formula	symmetry	system	observed	functional	remark	result
KCdF3	Pm-3m	on the lattice of KZnF3	-	RPBE	doubtful	reciprocal of the direction-averaged inverse hole effective mass 0.922 m_0
InPO4	P3121	+1.5% shear strain between [1-100] and [11-20]	-	r²SCAN	-	CBM effective mass 0.49 m_0
Hf2Cu	Fd-3m	-	-	optB88-vdW	-	D(E) averaged from about 0.2 eV below to about 0.2 eV above E_F 0.828 states/eV per atom
Lu2O3	P-3m1	-	Lu2O3 (Ia-3): density 9.41 g/cm³	LDA	-	calculated density 11.17 g/cm³; ⟨d_NN⟩ 2.174 Å; lattice parameter along the a axis 3.503 Å; c-axis length 5.566 Å; mean distance d_avg of the 7 nearest atoms from the Lu site 2.269 Å
Fe2GaAl	P4/mmm	-	-	GGA-PBEsol	-	calculated band gap 0.00 eV
MgGe2ZrO5	P3m1	-	-	HSE06@PBE	-	calculated minimum direct band gap 2.610 eV
BaCoSO	Cmcm	(100) plane strained biaxially by +2%, remaining dimensions unchanged	-	GGA-PBE	-	magnetization M 0.75 μB per atom
VPt2Se4Te2	P-3m1	-	-	PBE+D3(BJ)	-	magnetization M 0.16 μB per atom
MgCdW2O8	P2	+3.6% strain along the [001] axis, no transverse cell relaxation	-	GGA-PBE	doubtful	reciprocal of the direction-averaged inverse hole effective mass 2.369 m_0
MnHgS2	P3m1	in the unit cell of CdHgS2	-	GGA-PBEsol	doubtful	D(E) averaged from about 0.2 eV below to about 0.2 eV above E_F 0.023 states/eV per atom; spin polarization around the Fermi energy 50.65 %
PbSb2O6	P-31m	(10-10) in-plane biaxial strain of +0.8%	-	r²SCAN	-	ε_s 17.2
HfSn3S8	P2/m	(001) in-plane biaxial strain of +1%	-	PBE+D3(BJ)	-	ΔE vs. the undeformed cell 1.943 meV atom⁻¹; ⟨σ_∥⟩ (tension positive) 1.426 GPa
Bi2Te2Se	-	two-dimensional (2D) nanosheet	-	GGA-PBEsol	-	lattice parameter along the a axis 4.262 Å; ⟨d_NN⟩ 3.037 Å; vertical height h between the lowest and highest atoms 7.207 Å; d_min(Se–first shell) 3.072 Å; longest Se–X distance (X = first-shell neighbor) 3.072 Å
PbSrSn2O6	P4/mmm	-	-	LDA	-	elastic tensor component C33 329.6 GPa; elastic tensor component C44 85.24 GPa; polycrystalline Poisson's ratio ν (Hill average) 0.268; longitudinal wave velocity of the polycrystalline aggregate 6.165 km s⁻¹; shear sound speed (polycrystalline) 3.473 km s⁻¹; θ_D^el 488.5 K
TlBiSSe	C2/m	-	TlBiSSe (trigonal layered, hexagonal setting, S/Se disordered, R-3m): band gap 0.03 eV (2 K, infrared magneto-transmission)	GGA-PBE	-	calculated minimum direct band gap 0.430 eV
Mg2TiGeO6	R3	-	-	MACE-MPA-0 (machine-learned potential)	-	VRH shear modulus G 82.33 GPa; Young's modulus E in the Hill approximation 210.4 GPa; elastic tensor component C11 311.5 GPa; elastic tensor component C12 128.8 GPa; elastic tensor component C13 76.35 GPa; elastic tensor component C33 252.3 GPa
ZrTaWC3	P-3m1	ordering with P-3m1 symmetry, 0% of pairs unlike	-	LDA	doubtful: it includes the strain energy of another functional's geometry	total energy with respect to the P3m1-ordered phase 23.56 meV atom⁻¹
HgCd3S2Se2	P3m1	(0001) in-plane biaxial strain of +1%	-	GGA-PBEsol	-	lattice parameter along the a axis 4.268 Å; c-axis length 13.67 Å; calculated density 5.853 g/cm³; ⟨d_NN⟩ 2.579 Å; d_min(Hg–first shell) 2.564 Å; longest Hg–X distance (X = first-shell neighbor) 2.579 Å
CaCuV4O12	P-1	(001) in-plane biaxial strain of +1.5%	-	PET-OMat-S (machine-learned potential)	-	atomic volume 14.5 Å3/atom
HfGeO4	P-421m	-	-	GGA-PBE	-	calculated density 7.769 g/cm³; ⟨d_NN⟩ 1.953 Å; lattice parameter along the a axis 4.668 Å; c-axis length 6.181 Å; mean distance d_avg of the 6 nearest atoms from the Ge site 1.945 Å
InAl5Sb6	Cm	-	-	GGA-PBE	-	calculated density 4.351 g/cm³; ⟨d_NN⟩ 2.706 Å; lattice parameter along the a axis 23.06 Å; cell length b 4.441 Å; c-axis length 7.305 Å; angle between the a and c axes of the conventional cell 90.01 degrees
RhCuAl4	Cmmm	pressure: 5 GPa	-	GGA-PBEsol	-	D(E) averaged from about 0.2 eV below to about 0.2 eV above E_F 0.391 states/eV per atom
Cu2CoAg	Pmmm	-	-	MACE-MPA-0 (machine-learned potential)	-	lowest optical phonon frequency at Γ (imaginary shown as negative) 104.9 cm⁻¹
Ru2GeSi	P21	-2% biaxial strain in the (001) plane	unstrained RuSi0.5Ge0.5 (alloy, P213): band gap 0.2 eV (electrical transport)	GGA-PBE	-	calculated band gap 0.00 eV